Computed values

formula, space group, system, theory, remark, result, observed
(1 0 0)-oriented BaNi2AsP surface, "I4mm, No. 107", 4.0 Å film, GGA-PBEsol, -, E_surf 0.85 J/m^2, -
ordered LuTa0.5Nb0.5O4, "P2, No. 3", "neutral vacant Lu site (site 2 of 2), 24-atom cell", HSE06 hybrid DFT, -, theoretical maximum gap around the Fermi energy 2.356 eV; theoretical energy of the lowest unoccupied state relative to the highest occupied state 1.665 eV; total spin moment per cell 3 Bohr magnetons; largest local magnetic moment (spin contribution) 0.471 Bohr magnetons, -
(11-20)-oriented MgZn2O3 surface, "P3m1, No. 156", 8.2 Å film, GGA-PBE, -, ionization potential 5.62 eV, -
TiMoN2, P3m1, "neutral Mo vacancy (site 1 of 2), 32-atom cell", GGA-PBE, -, mean radial displacement of the defect's first coordination shell (positive outward) 0.086 Å; largest displacement of a host atom 0.272 Å, -
Nb6SnPb, "Pm-3, No. 200", -, GGA-PBE, doubtful, average DOS within approximately ±0.4 eV of the Fermi level 1.067 states/eV per atom, -
(0 1 0)-oriented Ga2AlAsSb2 surface, "Imm2, No. 44", 4.3 Å film, PBE+D3(BJ), doubtful: it includes the strain energy of another functional's geometry, E_surf 0.60 J/m^2, -
Ba3BAsO3, "P63/mmc, No. 194", -, PBE0, -, theoretical maximum gap around the Fermi energy 3.002 eV; theoretical energy of the lowest unoccupied state relative to the highest occupied state 3.002 eV, -
Sb2Se3, "Pnma, No. 62", -, PBE+D3(BJ), -, lattice constant a 11.68 Å; b-axis length 3.990 Å; unit cell dimension c 11.31 Å; crystal density 6.056 g/cm3; average distance from each atom to its closest neighbor 2.692 Å; mean interlayer d-spacing 5.838 Å, "a = 11.68 Å (300 K, on the paper's own axes), density = 5.84 g/cm³ (orthorhombic)"
(0 1 0)-oriented ScAl2In3N6 surface, "C2/m, No. 12", 4.7 Å film, PET-MAD-S 1.6 (machine-learned potential), -, E_surf 2.57 J/m^2, -
ordered Hf0.2Zr0.8N, "C2/m, No. 12", "neutral vacant Zr site (site 2 of 2), 30-atom cell", GGA-PBE, -, average DOS within approximately ±0.4 eV of the Fermi level 0.276 states/eV per atom, -
(11-20)-oriented Cd3Se2Te surface, "P3m1, No. 156", 4.4 Å film, TPSS, -, conduction band minimum below the vacuum level 3.49 eV, -
ZrCoH3, "Cmcm, No. 63", -, GGA-PBE, -, net spin moment 0.15 Bohr magnetons per atom, -
Hf3TiCN3, "P4mm, No. 99", -, GGA-PBE, -, bulk elastic modulus 254 GPa, -
WS2, "Cm, No. 8", -, PBE+D3(BJ), -, volume 17.4 A^3/atom, WS2 (R3m): volume = 17.74 Å³/atom (diffraction)
(0 0 1)-oriented Ni3Sn4 surface, "C2/m, No. 12", 10.2 Å film, GGA-PBE, -, E_surf 0.85 J/m^2, -
In2GaAlP4, I-4, "neutral In vacancy (site 1 of 2), 32-atom cell", GGA-PBEsol, -, mean radial displacement of the defect's first coordination shell (positive outward) 0.041 Å; largest displacement of a host atom 0.116 Å, -
MgHg2STe2, "P3m1, No. 156", -, r2SCAN meta-GGA, -, lattice constant a 4.486 Å; unit cell dimension c 10.83 Å, -
Hf2Zr4Ni3Pt3Ge6, P-4m2, -, GGA-PBE, doubtful: it includes the strain energy of another functional's geometry, mixing enthalpy with respect to P-4m2 Zr2NiPtGe2 and P-4m2 Hf2NiPtGe2 -0.699 meV per atom, -
portlandite CaH2O2, -, "two-dimensional crystal, 1 layer", HSE06@PBE, -, conduction band minimum below the vacuum level 0.96 eV, -
LuInTa2O8, "P2, No. 3", -, r²SCAN+D3(BJ), doubtful: it includes the strain energy of another functional's geometry, mixing enthalpy with respect to P2/c InTaO4 and P2/c LuTaO4 10.05 meV per atom, -
ordered W0.5Mo0.5S2, "Cmmm, No. 65", -, GGA-PBEsol, -, formation energy per atom -0.52 eV/atom, -
Cs2SnPbCl6, "P4/mmm, No. 123", -, HSE06@PBE, -, theoretical bandgap energy 1.74 eV, -
(11-20)-oriented SiC2 surface, "P-3m1, No. 164", 4.4 Å film, GGA-PBEsol, -, E_surf 1.96 J/m^2, -
B1 TaC, -, "neutral native C interstitial, 32-atom cell", r2SCAN meta-GGA, -, average DOS within approximately ±0.4 eV of the Fermi level 0.273 states/eV per atom, -